Calculated properties

Ti4VCN4(001) slab (space group Immm), 7.4 Å film / PBE / density of states within about 0.2 eV of the Fermi level 0.597 states/eV per atom
Pt2PdNiSi4 (space group Pm), Au substituting for Pt (next to 2 Pd, 2 Pt and 6 Si), 12.5% Au / PBEsol / lattice constant a 5.440 Å / lattice constant b 3.527 Å / lattice constant c 5.905 Å / mean distance from the doped site to its 10 nearest neighbours 2.700 Å / change in volume per atom 0.683 %
α-zirconium, neutral interstitial carbon atom (C_i), 36-atom cell / LDA / density of states within about 0.4 eV of the Fermi level 1.038 states/eV per atom
Hf3ZrSe8 (space group P-3m1), sheet, 1 layer / HSE06@PBE / computed band gap 1.26 eV
BaSrHfZrO6 (space group P4/mmm), substitutional indium on the zirconium site (In_Zr), 1 in 4 / MACE-MPA-0+D3(BJ) (machine-learned potential) / substitution energy 6.31 eV
ordered PbSe0.5Te0.5(11-20) slab (space group R-3m), 4.5 Å film / HSEsol / ionization energy 5.30 eV
fcc cadmium metal / PBEsol / lattice constant a 4.361 Å / density 9.005 g/cm³ / mean distance to the nearest neighbour 3.083 Å / shortest distance between two atoms 3.083 Å; vs expt.: Cd (hcp, P63/mmc): density = 8650 kg/m³ (293 K)
t-zirconium oxide(100) slab, 9.0 Å film / MACE-MPA-0 (machine-learned potential) / surface energy 1.26 J/m2; vs expt.: ZrO2 (tetragonal, P42/nmc): mean surface energy = 0.9 J/m² (powder, nanostructure, surface enthalpy, nanocrystalline, area from XRD crystallite size, oxide melt solution calorimetry)
Ni2GeSi (space group P21/m) / LDA (remark: doubtful: it includes the strain energy of another functional's geometry) / formation energy -0.47 eV/atom
ordered MoSe0.5S1.5, 2D sheet / HSE06 / ionization energy 6.11 eV
Bi2Sb2S3Te3 (space group Cm) / PBE+D3(BJ) / volume 28.3 Å³/atom
TaGaAs (space group C2), (001) surface, 11.3 Å film / PBEsol / computed band gap 0.00 eV
MoAg (space group P21/m) / PBEsol / lattice constant a 2.692 Å / lattice constant b 4.101 Å / lattice constant c 5.812 Å / density 10.58 g/cm³ / mean distance to the nearest neighbour 2.629 Å / β of the conventional cell 94.54 °
NaAgPtH4 (space group I-4m2) / LDA / formation energy -0.19 eV/atom
elemental silver (Ag), (111) slab, 18.7 Å film / PBEsol / density of states within about 0.2 eV of the Fermi level 0.278 states/eV per atom
PbCdTe2 (space group R-3m), (11-20) surface, 9.0 Å film / PBE / mean distance to the nearest neighbour 2.885 Å / distance between the film's outermost nuclei 7.702 Å / shortest distance between two atoms 2.804 Å
TaMoSe4 (space group Cm), neutral missing selenium atom (v_Se) (site 1 of 4), 36-atom cell, from the pure elements / r²SCAN+rVV10 / formation energy 2.98 eV
In3PAsSb(010) slab (space group Cm), 4.4 Å film / r2SCAN / mean distance to the nearest neighbour 2.569 Å / distance between the film's outermost nuclei 3.293 Å / shortest distance between two atoms 2.491 Å
RuNiAl2(110) slab (space group P4/mmm), 12.6 Å film / r2SCAN / work function 4.85 eV
Ge5SSe2Te2 (space group Cm) / MACE-MPA-0 (machine-learned potential) / shear modulus (Hill average) 11.62 GPa / Young's modulus (Hill average) 30.79 GPa / Poisson's ratio (Hill average) 0.325 / longitudinal speed of sound in a polycrystal 2.906 km/s / transverse speed of sound in a polycrystal 1.479 km/s / elastic Debye temperature 168.2 K
zircon-type BNbO4 / LDA / lattice constant a 6.166 Å / lattice constant c 5.435 Å / density 5.390 g/cm³ / mean distance to the nearest neighbour 1.550 Å / shortest distance between two atoms 1.456 Å; vs expt.: a = 6.214, c = 5.476 Å (zircon type), density = 5.27 g/cm³ (zircon type, X-ray density)
Ga5N2PSbAs (space group Cm) / LAK (remark: doubtful: it includes the strain energy of another functional's geometry) / formation energy -0.24 eV/atom
IrPtPd2Si4 (space group Pm), neutral interstitial oxygen atom (O_i), 32-atom cell / r2SCAN / density of states within about 0.4 eV of the Fermi level 0.190 states/eV per atom
Sn2Si3C2Ge3(11-20) slab (space group R3m), 7.5 Å film / r2SCAN (remark: doubtful) / work function 4.53 eV
rhombohedral elemental bismuth / PBE / lattice constant a 4.592 Å / lattice constant c 12.10 Å / density 9.428 g/cm³ / mean distance to the nearest neighbour 3.111 Å / shortest distance between two atoms 3.111 Å; vs expt.: a = 4.55, c = 11.85 Å (R-3m), density = 9747 kg/m³ (293 K)
Ta3WN4 (space group P-6m2), substitutional oxygen on the nitrogen site (O_N) (next to 3 Ta and 3 W), 25% O / PBE (remark: doubtful: the result may have an error that comes from the set-up or the analysis) / mean distance from the doped site to its 6 nearest neighbours 2.475 Å
α-cristobalite silicon dioxide(001) slab (space group P43212), 8.8 Å film / LDA / computed band gap 3.50 eV; vs expt.: bulk SiO2 (amorphous, fused silica): band gap = 9.0 eV (298 K)
ordered PbS0.5Te0.5 (space group R-3m) / HSE06 / computed smallest direct gap 0.927 eV
MgZnSSe(11-20) slab (space group R3m), 8.1 Å film / PET-OMAD-S+D3(BJ) (machine-learned potential) / surface energy 0.64 J/m2
Fe3Cu3Al2 (space group R-3m) / PBEsol / density of states within about 0.4 eV of the Fermi level 0.808 states/eV per atom / spin polarisation near the Fermi level -49.45 % / largest spin moment on one atom 2.424 μB
rock salt lutetium monobismuthide / PBE / lattice constant a 6.227 Å / density 10.56 g/cm³ / mean distance to the nearest neighbour 3.113 Å / shortest distance between two atoms 3.113 Å; vs expt.: a = 6.16 Å
ZrCo2 (space group Fd-3m) / r2SCAN / density of states within about 0.4 eV of the Fermi level 1.176 states/eV per atom